Computed values

When CrRh (Pm3̄m, No. 221) is calculated with MACE-MPA-0 (machine-learned potential), the volume per atom is 14.1 Å3/atom.

We ran HSE06 on Cu₂B₂SSe₃ (C2, No. 5) (C2 order with 42% unlike pairs) and found that its volume per atom is 16.2 Å3/atom.

We ran PET-OMat-S (machine-learned potential) on Sn₂Ta₂O₇ (C2/m, No. 12) (+2% biaxial strain in the (001) plane) and found that its volume per atom is 14.6 Å3/atom. When unstrained Sn2Ta2O7 (Fd-3m) is measured, the volume is 13.08 Å³/atom (diffraction).

We ran r2SCAN on Co2Si (P63/mmc) and found that its volume per atom is 10.3 Å3/atom. Experiment gives Co2Si (Pnma) a volume of 10.89 Å³/atom (diffraction).

We ran SOGGA11 on C15 NpRu₂ and found that its volume per atom is 16.3 Å3/atom. Experiment gives NpRu2 (Fd-3m) a volume of 17.20 Å³/atom (diffraction).

When Ti₄Mo₃ (C2/m, No. 12) is calculated with PBEsol, the volume per atom is 15.6 Å3/atom.

When In₃Ga₃NP₄As (P1, No. 1) (+0.75% biaxial strain in the (010) plane) is calculated with r2SCAN, the volume per atom is 21.6 Å3/atom.

When Fe6Al2PN (C2/m) is calculated with HSE06 (remark: doubtful), the volume per atom is 12.9 Å3/atom.

When rock-salt hafnium mononitride (Fm3̄m, No. 225) (+1.2% uniaxial strain along [111]) is calculated with r2SCAN, the volume per atom is 11.6 Å3/atom. Experiment gives unstrained HfN (Fm-3m) a volume of 11.53 Å³/atom (diffraction).

We ran HSE06+D3(BJ) on C₆H₈N₃O₅Re (P1̄, No. 2) and found that its volume per atom is 10.3 Å3/atom. Measurements on it find a volume of 10.56 Å³/atom (292 K, diffraction).

We ran PBEsol on HfCoGe (Pnma) and found that its volume per atom is 14.7 Å3/atom.

We ran SOGGA11 on NbTi₂Si₂C₅ (P3m1, No. 156) and found that its volume per atom is 12.2 Å3/atom.

When K₆Fe₂O₅ (Cm, No. 8) (-0.8% uniaxial strain along [001]) is calculated with HSE06, the volume per atom is 20.3 Å3/atom.

When Ag₈In (I4/mmm, No. 139) is calculated with HSE06, the volume per atom is 18.2 Å3/atom.

When Ti₄Si₂SnPb (P2/m, No. 10) is calculated with MACE-MPA-0 (machine-learned potential), the volume per atom is 18.9 Å3/atom.

When ScRhCoSi₂ (C2, No. 5) (+1% uniaxial strain along [100]) is calculated with PET-OMat-S (machine-learned potential), the volume per atom is 14.8 Å3/atom.

When MoRu₁₂ (Im3̄, No. 204) (+0.75% biaxial strain in the (001) plane) is calculated with PET-OMat-S (machine-learned potential), the volume per atom is 14.6 Å3/atom.

We ran PET-OMat-S (machine-learned potential) on Ga₂TeSe₂ (P1, No. 1) and found that its volume per atom is 28.7 Å3/atom. Measurements on Ga2TeSe2 (I41md) find a volume of 28.26 Å³/atom (diffraction).

We ran PBEsol on Zr₂NbSi₂ (P4/mbm, No. 127) (-1.2% uniaxial strain along [110]) and found that its volume per atom is 17.2 Å3/atom.

We ran MACE-MPA-0 (machine-learned potential) on BaPd₂Te₄ (P2₁/m, No. 11) and found that its volume per atom is 32.1 Å3/atom.

We ran PBEsol on Mg₂Ni₂Al (Immm, No. 71) and found that its volume per atom is 15.0 Å3/atom.

We ran vdW-DF2 on OCl₂ (I4₁/amd, No. 141) (at 0.5 GPa) and found that its volume per atom is 21.4 Å3/atom.

We ran r2SCAN on Sr₂CoN₂O₈ (C2/m, No. 12) (at 8 GPa) (remark: doubtful: the cells may be in different spin or electronic states, so their differences needn't come from the stated change) and found that its volume per atom is 11.9 Å3/atom.

When In₅AsAlP₇ (R3m, No. 160) is calculated with PET-OMat-S (machine-learned potential), the volume per atom is 25.1 Å3/atom.

When Sr₄ZnCdPb₄O₂S₁₂ (P4̄, No. 81) is calculated with MACE-MPA-0 (machine-learned potential), the volume per atom is 26.7 Å3/atom.

We ran PBEsol on Cu₃SbTe₄ (Fmm2, No. 42) (I-4 order) and found that its volume per atom is 27.2 Å3/atom.

When Sc₄S₃ (Cmmm, No. 65) (-1.5% biaxial strain in the (001) plane) is calculated with PBEsol, the volume per atom is 18.2 Å3/atom.

When Cd₃Hg₂Se₃Te₂ (R3m, No. 160) (at 4 GPa) is calculated with PBEsol, the volume per atom is 23.1 Å3/atom.

When PdTl₆ (P4/mmm, No. 123) is calculated with HSE06, the volume per atom is 28.0 Å3/atom.

We ran PET-MAD-S 1.6 (machine-learned potential) on Sr₅Ag (P4/mmm, No. 123) (-2% biaxial strain in the (100) plane) and found that its volume per atom is 44.8 Å3/atom.

When Ni₃Al₅ (C2/m, No. 12) (+3% biaxial strain in the (001) plane) is calculated with PBEsol, the volume per atom is 13.5 Å3/atom.

When CsGeTaS₅ (P1̄, No. 2) (+3.6% biaxial strain in the (001) plane) is calculated with PET-OMAD-S (machine-learned potential), the volume per atom is 27.2 Å3/atom.